compound & symmetry & system & theory & remark & result & experiment \\
\hline
FrCu3S2 & P-3m1, no. 164 & - & DFT-HSE06 & - & theoretical direct gap Eg,dir 3.201 eV; orientationally averaged effective hole mass (harmonic average) 0.834 m0 & - \\
Rh4CuZnGa2 & P4/mmm, no. 123 & - & rMS-RPBEl & - & enthalpy of formation -0.52 eV atom⁻¹ & - \\
SrNiHgGa2 & P4/mmm, no. 123 & - & DFT-r2SCAN & - & enthalpy of formation -0.31 eV atom⁻¹ & - \\
AgScSeS & R3m & - & DFT-HSE06 & - & cell volume per atom 20.8 Å3/atom & - \\
CsRbMgPb & Ama2, no. 40 & - & DFT-r2SCAN & - & density 3.993 g/cm3; mean NN distance 3.432 Å; lattice constant a 6.878 Å; unit-cell parameter b 9.111 Å; lattice parameter c 11.94 Å; mean bond length between the Rb site and its 15 nearest neighbours 4.350 Å & - \\
C22H8S6 & P-1 & at 0.5 GPa & EV93 & - & orientationally averaged effective hole mass (harmonic average) 4.602 m0 & - \\
Mg5Ru4In & P4/mmm, no. 123 & - & DFT-PBEsol & - & cell volume per atom 16.1 Å3/atom & - \\
Sr4Te3S & Pm-3m, no. 221 & +2% strain applied along the [001] axis & PBE0 & - & theoretical energy gap 3.49 eV & - \\
MnSb4Se7 & C2/m, no. 12 & magnetic ordering: 120° spiral & DFT-PBEsol & - & net magnetization 0.00 μ_B/atom & - \\
bcc argon & - & - & GLLB-SC & - & theoretical direct gap Eg,dir 15.43 eV & Ar (Fm-3m): band gap = 14.2 eV (exciton series limit in absorption and reflection) \\
Mg2AgAlS4 & Aem2, no. 39 & - & SOGGA11 & - & enthalpy of formation -0.97 eV atom⁻¹ & - \\
SnCd4Se4Te & R3m & on the lattice of SnGe4Se4Te & optPBE-vdW & - & N(E) within ~0.2 eV of EF 0.173 states/eV per atom & - \\
Ag2AlBO4 & I-4 & - & AK13 & doubtful & orientationally averaged effective hole mass (harmonic average) 3.338 m0 & - \\
CaOF & C2/m & - & mBEEF & doubtful: it includes the strain energy of another functional's geometry & enthalpy of formation -3.23 eV atom⁻¹ & - \\
Zr2V4TaMoGe4 & I4mm, no. 107 & - & optB88-vdW & - & N(E) within ~0.4 eV of EF 0.555 states/eV per atom & - \\
Lu2C & P-3m1, no. 164 & - & rMS-RPBEl & - & theoretical energy gap 0.00 eV & - \\
Zn4P6N12S & I-43m, no. 217 & - & DFT-HSE06 & - & effective mass of electrons 1.25 m0 & - \\
Ag2MnSiSe4 & I-4, no. 82 & - & PET-OMat-S (machine-learned potential) & - & Voigt–Reuss–Hill shear modulus 15.17 GPa; Hill Young's modulus EH 41.36 GPa; C11 65.41 GPa; C12 44.41 GPa; C13 43.52 GPa; C33 60.51 GPa & - \\
In5N2P2Sb & I-4m2, no. 119 & - & PET-OMat-S (machine-learned potential) & without LO-TO splitting & highest phonon wavenumber at q = 0 (without LO–TO splitting) 410 cm^-1 & - \\
CrIn2Se2S2 & Imma, no. 74 & in the ferromagnetic phase & DFT-HSE06 & doubtful: it includes the strain energy of another functional's geometry & enthalpy of formation -0.72 eV atom⁻¹ & - \\
CoNiV2P4 & P-3m1, no. 164 & - & SevenNet-l3i5 (machine-learned potential) & - & B0 196 GPa & - \\
In6Se5S & P3m1, no. 156 & - & r²SCAN+D3(BJ) & - & C13 12.37 GPa; C33 31.02 GPa; C44 9.65 GPa; isotropic Poisson ratio (VRH) 0.264 & - \\
TiNbCo5Ni & Pmm2 & on the lattice of TiNbCo5Al & DFT-r2SCAN & doubtful & net magnetization 0.46 μ_B/atom & - \\
Ta6V2Pd & Immm, no. 71 & +1.5% strain applied along the [010] axis & vdW-DF-C09 & - & N(E) within ~0.2 eV of EF 0.926 states/eV per atom & - \\